DFT results

r²SCAN run on hexagonal Ga2S3 [P61], +1% biaxial strain in the (0001) plane finished: cell parameter a = 6.542 Å, unit-cell edge length c = 18.08 Å, ρ = 3.503 g/cm^3, d_max from Ga to its first coordination shell = 2.343 Å, strain perpendicular to the (0001) plane = -0.340 %; vs expt.: unstrained Ga2S3 (Cc): density = 3.6 g/cm³; unstrained Ga2S3 (P61): a = 6.385, c = 18.04 Å (diffraction structure determination)
r²SCAN run on Na2TlBiI6 [R3] finished: cell parameter a = 8.097 Å, unit-cell edge length c = 22.37 Å, ρ = 4.788 g/cm^3, avg. NN distance rNN = 3.156 Å, mean I–neighbor distance (4 nearest neighbors) = 3.268 Å
r²SCAN run on Ta2GaC [R3m] finished: cell parameter a = 3.086 Å, unit-cell edge length c = 20.56 Å, ρ = 13.03 g/cm^3, avg. NN distance rNN = 2.332 Å, shortest Ga nearest-neighbor distance = 2.796 Å; vs expt.: Ta2GaC (P63/mmc): density = 13.01 g/cm³ (X-ray diffraction)
r²SCAN run on KSrSb [P63/mmc] finished: cell parameter a = 5.837 Å, unit-cell edge length c = 7.200 Å, ρ = 3.885 g/cm^3, avg. NN distance rNN = 3.447 Å
HSE run on RbMg4Sb3 [P4/mmm] finished: cell parameter a = 4.713 Å, unit-cell edge length c = 11.31 Å, ρ = 3.621 g/cm^3, avg. NN distance rNN = 2.991 Å, shortest Sb nearest-neighbour distance = 2.818 Å, d_max from Sb to its first coordination shell = 2.982 Å
r2SCAN+D3(BJ) run on β-GaS [P63/mmc] finished: cell parameter a = 3.580 Å, unit-cell edge length c = 15.51 Å, ρ = 3.930 g/cm^3, avg. NN distance rNN = 2.326 Å; vs expt.: a = 3.59 Å, density = 3.86 g/cm³ (298 K)
r²SCAN run on Ca3Mg2Al [P4/mmm] finished: cell parameter a = 3.774 Å, unit-cell edge length c = 12.31 Å, ρ = 1.855 g/cm^3, avg. NN distance rNN = 3.335 Å
r²SCAN run on ScInAl2N4 [C2/m], 4 GPa finished: cell parameter a = 10.16 Å, unit cell dimension b = 3.046 Å, unit-cell edge length c = 5.230 Å, ρ = 5.617 g/cm^3, avg. NN distance rNN = 2.098 Å, shortest N nearest-neighbour distance = 2.051 Å
r²SCAN run on Ge2SiC [Pmm2], (001) biaxial strain, ε = +1.5% (remark: doubtful: the k-mesh, or the interpolation on it, may be too coarse) finished: cell parameter a = 3.246 Å, unit cell dimension b = 3.823 Å, unit-cell edge length c = 5.236 Å, ρ = 4.737 g/cm^3, avg. NN distance rNN = 2.082 Å, shortest Si nearest-neighbour distance = 1.913 Å
r²SCAN run on GaBiSbInO6 [R3], 2 GPa finished: cell parameter a = 5.708 Å, unit-cell edge length c = 14.19 Å, ρ = 7.606 g/cm^3, avg. NN distance rNN = 2.015 Å, mean bond length between the Ga site and its 6 nearest neighbours = 2.024 Å
HSE run on AgAuSe [P21/m] finished: cell parameter a = 4.718 Å, unit cell dimension b = 6.008 Å, unit-cell edge length c = 5.889 Å, ρ = 7.859 g/cm^3, avg. NN distance rNN = 2.509 Å, mean Se–neighbor distance (4 nearest neighbors) = 2.528 Å
r²SCAN run on Sc2ZnIn [P4/mmm] finished: cell parameter a = 3.414 Å, unit-cell edge length c = 6.979 Å, ρ = 5.515 g/cm^3, avg. NN distance rNN = 2.937 Å, shortest Zn nearest-neighbour distance = 2.894 Å, d_max from Zn to its first coordination shell = 2.894 Å